{"compound": "C16H8I2N2O2", "space_group": "P21/c, no. 14", "method": "r2SCAN+rVV10", "mean electron effective mass [electron masses]": 9.30}
{"compound": "Y8CS3", "space_group": "R-3m", "method": "r2SCAN+rVV10", "nearest neighbours (Y–C) [Å]": 2.50, "nearest neighbours (Y–S) [Å]": 2.69}
{"compound": "K2Te4O9", "space_group": "P21/c, no. 14", "method": "r2SCAN + SOC", "valence spin splitting [meV]": 0.00, "valence spin splitting coefficient α [eV Å]": 0.00, "conduction spin splitting [meV]": 0.00, "conduction spin splitting coefficient α [eV Å]": 0.00}
{"compound": "Ag2MnSnTe4", "space_group": "Pmn21, no. 31", "method": "HSE06", "calculated band gap [eV]": 0.96}
{"compound": "Na4PdIn3O8", "space_group": "C2/m, no. 12", "method": "r2SCAN", "hole mass (at 26° from the normal to the ab plane) [m_e]": 4.3, "hole mass (along b) [m_e]": 12, "hole mass (at 6° from [10−1]) [m_e]": 25}
{"compound": "Sc2CrAuC", "space_group": "P4/mmm", "method": "r2SCAN + SOC", "magnetic anisotropy constant [MJ/m³]": -11.5, "magnetic anisotropy energy [meV per magnetic atom]": -5.8, "spin magnetisation [T]": 0.35}
{"compound": "NiGe4", "space_group": "P4/mmm, no. 123", "method": "r2SCAN+rVV10", "unscreened plasma energy of free electrons [eV]": 7.44, "least unscreened plasma energy over polarisations [eV]": 6.94, "lowest plasmon [eV]": 17.50, "plasmonic quality −ε1/ε2 at 633 nm": 0.31, "sunlight absorbed by an opaque piece [%]": 28, "daylight through a 10 nm film [%]": 14}
{"compound": "La2IrZn", "space_group": "P21/m, no. 11", "method": "r2SCAN", "formation energy [eV per atom]": -0.60}
{"compound": "C5H4Br2CuN", "space_group": "P21/c, no. 14", "method": "r2SCAN+rVV10", "electron mass (along b) [m_e]": 4.3}
{"compound": "LaCoRhSi2", "space_group": "I-4m2, no. 119", "method": "r2SCAN", "states at the Fermi level per eV per atom of its element (La 5d)": 0.68, "states at the Fermi level per eV per atom of its element (La 4f)": 0.070, "states at the Fermi level per eV per atom of its element (Co 3d)": 0.65, "states at the Fermi level per eV per atom of its element (Rh 4d)": 0.42, "states at the Fermi level per eV per atom of its element (Si 3p)": 0.30}
{"compound": "C24H22CuN4O10S2", "space_group": "P-1, no. 2", "method": "r2SCAN+rVV10 shifted to the HSE06 gap", "refractive index at 589 nm (at 44° from b)": 1.54, "refractive index at 589 nm (at 44° from c)": 1.89, "refractive index at 589 nm (at 51° from a)": 2.01}
{"compound": "La7Ga3N2", "space_group": "Cmmm, no. 65", "method": "r2SCAN", "permittivity at 633 nm (ε1)": -4.6, "permittivity at 633 nm (ε2)": 19}
{"compound": "CaRhGe2", "space_group": "Cmcm, no. 63", "method": "r2SCAN", "mean Bader charge (Ca) [e]": 1.42, "mean Bader charge (Rh) [e]": -0.96, "mean Bader charge (Ge) [e]": -0.23}
{"compound": "pyroxene CaNiGe2O6", "method": "r2SCAN+U", "Neel temperature [K]": 13, "mean field temperature [K]": 19, "Curie Weiss temperature [K]": -5.3, "magnon bandwidth [meV]": 6.6, "fastest magnon speed [km/s]": 2.3, "slowest magnon speed [km/s]": 1.1}
{"compound": "Cr2USe6", "space_group": "C2/m, no. 12", "method": "r2SCAN+rVV10", "nearest neighbours (Cr–Se) [Å]": 2.46, "nearest neighbours (U–Se) [Å]": 2.68}
{"compound": "ZnSnAsP", "space_group": "I212121", "method": "r2SCAN", "bulk modulus [GPa]": 68}
{"compound": "Si", "space_group": "Pbam", "experimental value": "Si (Fd-3m): smallest direct gap = 3.29 eV (at 300 K, by electroreflectance, on a single crystal); Si (cubic, Fd-3m): band gap = 1.12 eV (298 K)", "method": "HSE06", "calculated least direct gap [eV]": 1.64, "calculated band gap with spin-orbit coupling [eV]": 1.50}
{"compound": "Na2FeTcF8", "space_group": "Cmmm, no. 65", "method": "r2SCAN+U", "nearest neighbours (Fe–F) [Å]": 1.89, "nearest neighbours (Tc–F) [Å]": 1.93, "nearest neighbours (Na–F) [Å]": 2.22}
{"compound": "Ca2AgScSe4", "space_group": "P2/m", "method": "r2SCAN", "hole mass (along b) [m_e]": 0.31, "hole mass (along [101]) [m_e]": 0.74, "hole mass (along [10−1]) [m_e]": 2.5}
{"compound": "Li3Mg2OsO6", "space_group": "C2/m, no. 12", "method": "r2SCAN", "field gradient Vzz (Mg) [×10²¹ V/m²]": 0.36, "field gradient's asymmetry (Mg)": 0.24, "quadrupole coupling size (Mg) [MHz]": 1.71, "highest NQR line (Mg) [MHz]": 0.507}
{"compound": "Li2MgPd4Al", "space_group": "R-3m", "method": "r2SCAN", "nearest neighbours (Pd–Al) [Å]": 2.54, "nearest neighbours (Li–Pd) [Å]": 2.57, "nearest neighbours (Mg–Pd) [Å]": 2.65}
{"compound": "Bi2(SO4)3", "space_group": "R-3", "method": "r2SCAN", "electron mass (in the ab plane) [m_e]": 4.4, "electron mass (along c) [m_e]": 5.1}
{"compound": "C12H6N4O2Zn", "space_group": "Pc, no. 7", "method": "r2SCAN+rVV10", "mean electron effective mass [electron masses]": 5.70}
{"compound": "Na5Pr4Si4O16F", "space_group": "I-4, no. 82", "method": "r2SCAN", "mean Bader basin volume (Na) [Å³]": 9.1, "mean Bader basin volume (Pr) [Å³]": 16.3, "mean Bader basin volume (Si) [Å³]": 2.8, "mean Bader basin volume (O) [Å³]": 16.4, "mean Bader basin volume (F) [Å³]": 13.0}
{"compound": "YFe2Si3", "space_group": "Cmcm", "method": "r2SCAN", "volume [Å³ per atom]": 14.5}
{"compound": "tavorite-type LiMg(SO4)F", "method": "r2SCAN", "electrons per atom (filled shells, S 3p)": 1.2, "band centre from the valence band top (filled shells, S 3p) [eV]": -6.08, "electrons per atom (filled shells, O 2p)": 5.0, "band centre from the valence band top (filled shells, O 2p) [eV]": -2.74, "electrons per atom (filled shells, F 2p)": 5.9, "band centre from the valence band top (filled shells, F 2p) [eV]": -2.75}
{"compound": "LaY2ZrO", "space_group": "P4/mmm, no. 123", "method": "r2SCAN", "volume [Å³ per atom]": 23.8}
{"compound": "TiFe2Co5", "space_group": "I4/mmm", "method": "r2SCAN", "interband ε2 (3 eV)": 26, "interband ε2 (5 eV)": 5.5}
{"compound": "Sc5ZrPt6", "space_group": "Immm, no. 71", "method": "r2SCAN", "states at the Fermi level per eV per atom of its element (Sc 3d)": 0.66, "states at the Fermi level per eV per atom of its element (Zr 4d)": 0.92, "states at the Fermi level per eV per atom of its element (Pt 5d)": 0.28}
{"compound": "VCo8", "space_group": "I4/mmm, no. 139", "method": "r2SCAN", "interband ε2 (3 eV)": 23, "interband ε2 (5 eV)": 4.9}
{"compound": "VS2I2", "space_group": "P-1, no. 2", "method": "r2SCAN+rVV10", "field gradient Vzz (V) [×10²¹ V/m²]": 4.87, "field gradient's asymmetry (V)": 0.07, "quadrupole coupling size (V) [MHz]": 6.12, "highest NQR line (V) [MHz]": 1.31}
{"compound": "Y4Te5Se", "space_group": "C2/m, no. 12", "method": "r2SCAN+rVV10", "band centre from the Fermi level (filled shells, Se 4p) [eV]": -3.94}